| formula | space group | case | lab value | functional | remark | result |
|---|---|---|---|---|---|---|
| Pt3In2 | P63/mmc | -2% uniaxial strain along [1-100] | - | PET-OMat-S (machine-learned potential) | - | ΔE vs. the undeformed cell 4.384 meV per atom; uniaxial stress (tension positive) -3.629 GPa |
| ordered TaPdGe0.5Si0.5 | Pmc21, #26 | - | - | PBEsol | - | volume per atom 15 Å³ per atom |
| zirconium telluride (ZrTe2) | Pa-3, #205 | - | - | rev-vdW-DF2 | - | total energy with respect to the R-3m structure 267.0 meV per atom |
| Pb6STe5 | C2/m, #12 | +2% biaxial strain in the (010) plane | - | PBEsol | - | direction-averaged hole mass mh (harmonic mean) 0.137 m_0; ΔE vs. the undeformed cell 6.512 meV per atom; average in-plane stress (tensile positive) 1.647 GPa |
| iron indium selenide (Fe2InSe2) | I4/mmm, #139 | - | - | PET-OMat-S (machine-learned potential) | without LO-TO splitting | highest-frequency Γ mode without LO–TO splitting 240 cm^-1 |
| Nb-Ti compound Nb8Ti | I4/mmm, #139 | -3.6% biaxial strain in the (100) plane, other dimensions held | - | HSE06 | - | computed Eg 0.0 eV |
| Al3Sb2Se | Immm, #71 | - | - | PBEsol | - | electronic density of states near the Fermi level (within about 0.2 eV) 0.269 states/eV per atom; GH 39.83 GPa; polycrystalline Young's modulus (Hill) 100.6 GPa; Hill-averaged Poisson ratio 0.263; polycrystalline longitudinal sound velocity 4.918 km s⁻¹; isotropic aggregate VS 2.788 km s⁻¹ |
| tantalum tungsten vanadium carbide (TaWV2C4) | C2/m, #12 | - | - | vdW-DF3-opt1 | doubtful: it includes the strain energy of another functional's geometry | formation energy -0.4 eV per atom |
| Hg-Sn-Bi compound HgSnBi2 | Fm-3m, #225 | - | - | r2SCAN | - | volume per atom 29 Å³ per atom |
| lanthanum nickel nitride (LaNi2N4) | I41/a, #88 | - | - | HSE06 | - | formation energy 0.6 eV per atom |
| Er-Ti-Ga compound ErTi2Ga4 | I4/mmm, #139 | +1.5% biaxial strain in the (001) plane | unstrained ErTi2Ga4 (I4/mmm): volume = 17.57 Å³/atom (diffraction) | SevenNet-0 (machine-learned potential) | - | volume per atom 18 Å³ per atom |
| Pb2CN2Cl2 | C2/m, #12 | - | - | MACE-MPA-0 (machine-learned potential) | doubtful: it relaxed to a cell whose proportions differ from the given one's by over 8% | lowest q = 0 optical phonon frequency ν_opt (minus sign if imaginary) 42.00 cm^-1 |